Simulation summary

## CdSiNSb (No. 156)
r²SCAN results
theoretical E_gap: 0.00 eV

## lead difluoride (No. 19), (001) slab, 12.1 Å thick film
PBEsol results
theoretical lowest direct bandgap: 4.282 eV
experimental value: bulk PbF2 (Fm-3m): band gap 5.84 eV (298 K, reflectance)

## scandium aluminum nitride (Sc3AlN4) (No. 12), (010) slab, 4.7 Å thick film
PBE results
theoretical lowest direct bandgap: 0.463 eV

## WNbS2Se2 (No. 156), Bi_W defect, 1 of 4 replaced
PBE+D3(BJ) results
remark: doubtful
DOS within ~0.4 eV of E_F: 0.542 states/eV per atom